Computed values

| Crystal | Space group | Case | Method | Calculated Eg [eV] | measured |
|---|---|---|---|---|---|
| ZnHg4Se2Te3 | I-4m2, No. 119 | at the lattice parameters of CdHg4Se2Te3 | HISS | 0.41 | - |
| LaFe2P2 | I4/mmm, No. 139 | P = 6 GPa | r2SCAN+rVV10 | 0.00 | LaFe2P2 (I4/mmm) at ambient pressure: band gap 0 eV (a metal, no gap) |
| LaCuGa2 | R-3m, No. 166 | at the lattice parameters of LaAuGa2 | HSE12s | 0.00 | - |
| In2S | Cmcm | - | HSE12s | 0.00 | - |